Computed values

## orthorhombic TaBiBa₂O₆ (space group Pmm2)
AM05 results
volume: 18 Å³ per atom

## Co2Ag3Ir3 (space group Amm2)
DFT (LDA) results
remark: doubtful: it includes the strain energy of another functional's geometry
formation energy: 0.3 eV per atom

## BaLuCuFeO5 (space group P4mm), -0.75% uniaxial strain along [110]
MACE-MPA-0 (machine-learned potential) results
remark: not the ground state
energy relative to the unstrained cell: 0.614 meV/atom
uniaxial stress, positive in tension: -1.929 GPa

## Co2FeAl4 (space group I4mm)
DFT-r2SCAN results
density: 5.125 g/cm³
mean distance to the nearest neighbour: 2.488 Å
lattice constant a: 2.771 Å
lattice constant c: 23.77 Å
mean distance from the Fe site to its 12 nearest neighbours: 2.582 Å

## Ni3Ga (space group I4/mmm)
DFT-PBEsol results
elastic constant C13: 189.9 GPa
elastic constant C33: 243.3 GPa
elastic constant C44: 126.4 GPa
Poisson's ratio (Hill average): 0.337
longitudinal speed of sound in a polycrystal: 5.757 km/s
transverse speed of sound in a polycrystal: 2.854 km/s

## monoclinic TiMgP₂O₈ (space group C2/m)
DFT-r2SCAN results
mean electron effective mass: 2.66 electron masses

## rhombohedral Pt₂PdSb₂ (space group R3̄m), +2% uniaxial strain parallel to [112̄0]
SevenNet-0 (machine-learned potential) results
energy relative to the unstrained cell: 0.122 meV/atom
uniaxial stress, positive in tension: 0.084 GPa

## orthorhombic InB₆N₄P₃ (space group Imm2)
PET-OMat-S (machine-learned potential) results
lowest optical phonon at the zone centre (negative if imaginary): 103.7 cm⁻¹

## Ga4B3As7 (space group R3)
DFT-HSE06 results
lattice constant a: 9.871 Å
lattice constant c: 9.148 Å
density: 5.394 g/cm³
mean distance to the nearest neighbour: 2.187 Å

## orthorhombic silver tricyanomethanide (space group Ima2)
r2SCAN+D3(BJ) results
volume: 15 Å³ per atom

## hexagonal CrMnB₄ (space group P6/mmm)
DFT-PBEsol results
density of states within about 0.4 eV of the Fermi level: 0.560 states/eV per atom
spin polarisation near the Fermi level: 28.81 %
largest spin moment on one atom: 1.702 μB

## high-pressure clinoenstatite (magnesium metasilicate) (space group C2/c), (100) biaxial strain, ε = +1%
rigid-ion Morse (force field) results
volume: 11 Å³ per atom
measured: unstrained MgSiO3 (Pbca): volume 10.41 Å³/atom (diffraction)

## Ni3Tl2SeS (space group R3m)
BLYP results
density of states within about 0.2 eV of the Fermi level: 0.700 states/eV per atom

## tetragonal PbCo₄Sc₅ (space group P4/mmm)
PET-OMat-S (machine-learned potential) results
elastic constant C44: 31.60 GPa
Poisson's ratio (Hill average): 0.307
longitudinal speed of sound in a polycrystal: 4.691 km/s
transverse speed of sound in a polycrystal: 2.474 km/s
elastic Debye temperature: 319.3 K

## triclinic C₈H₆N₂O₂Se₄ (space group P1̄), (100) plane strained biaxially by +1.6%, remaining dimensions unchanged
rVV10 results
remark: doubtful
mean electron effective mass: 0.76 electron masses

## triclinic MnGeF₆ (space group P1̄)
DFT-r2SCAN results
net magnetic moment: 0.0 μB per atom

## monoclinic Ga₄RhRu₅Mn₂ (space group Cm), (010) biaxial strain, ε = +2%
DFT-r2SCAN results
remark: not the ground state
volume: 14 Å³ per atom

## trigonal CrAg₂O₂ (space group P3̄m1), spin spiral, turn angle 120°
DFT-PBEsol results
remark: doubtful
energy relative to the parallel start: 19.11 meV per Cr atom

## trigonal AgLi₂F₃ (space group P3̄m1)
WC results
remark: doubtful
hole mass (harmonic mean over directions): 2.872 m_e

## trigonal Al₃B₅P₅As₃ (space group P3m1)
DFT (LDA) results
formation energy: -0.1 eV per atom

## NiMo8 (space group I4/mmm)
DFT-HSE06 results
formation energy: 0.2 eV per atom

## cubic LiNiMg₂ (space group Fm3̄m)
r2SCAN-L results
volume: 16 Å³ per atom

## Mn2CuGa (space group P4/mmm)
MS-B86bl results
density of states within about 0.2 eV of the Fermi level: 0.730 states/eV per atom
mean Fermi velocity: 3.045 10⁵ m/s
spin polarisation near the Fermi level: -55.75 %
largest spin moment on one atom: 3.018 μB

## LiNbO3-type ZnGeO3 (space group R3c), -0.8% biaxial strain in the (11-20) plane
HSE06+BSE results
reflectance at 589 nm: 12.17 %
refractive index at 589 nm: 2.072